PET-MAD-S 1.6 (machine-learned potential) predicts that Sr2TiZrO6 in P4/mmm (at 6 GPa) has a volume of 13 Å³ per atom. PET-OMat-S (machine-learned potential) gives Ru2CoNiSi8 in P2/m a volume of 14 Å³ per atom. PBEsol predicts that vacancy-ordered double perovskite Cs2SnCl6 in Fm-3m has a volume of 31 Å³ per atom. When Cs2SnCl6 (Fm-3m) is measured, the volume is 30.97 Å³/atom (diffraction). r²SCAN+rVV10 gives orthorhombic SiSe2 (under biaxial strain of +1.5% in the (001) plane) a volume of 29 Å³ per atom. Experimentally, unstrained SiSe2 (Ibam) has a volume of 28.28 Å³/atom (diffraction). MACE-MPA-0 (machine-learned potential) gives ordered ZnSe0.4Te0.6 in R3m a volume of 27 Å³ per atom. PET-OMat-S (machine-learned potential) gives InB3N2As2 in R3m a volume of 13 Å³ per atom. MS2 predicts that diamond-cubic Ge in Fd-3m has a volume of 23 Å³ per atom. When it is measured, the volume is 22.64 Å³/atom (298 K, diffraction). PBE predicts that Mn2NiHgAl4 in Pmmm has a volume of 14 Å³ per atom.